| crystal | symmetry | method | cell volume per atom [Å^3/atom] | measured |
|---|---|---|---|---|
| Cr5VS8 | F-43m | r²SCAN | 18 | - |
| full-Heusler Sr2AuBi | - | r2SCAN+rVV10 | 31 | - |
| LiUO3 | Cmcm | r²SCAN | 12 | - |
| Y2FeScO6 | R3 | r2SCAN+U | 12 | - |
| Mn2Fe4As3 | Amm2 | GGA-PBE | 13 | - |
| NpPd3Si2 | Imma | GGA-PBE | 17 | - |
| Mn2CrSbO6 | R3 | GGA-PBE | 12 | Mn2CrSbO6 (P21/c): volume 10.63 Å³/atom (300 K, diffraction) |
| RbNaHfF6 | Cmcm | r²SCAN | 17 | - |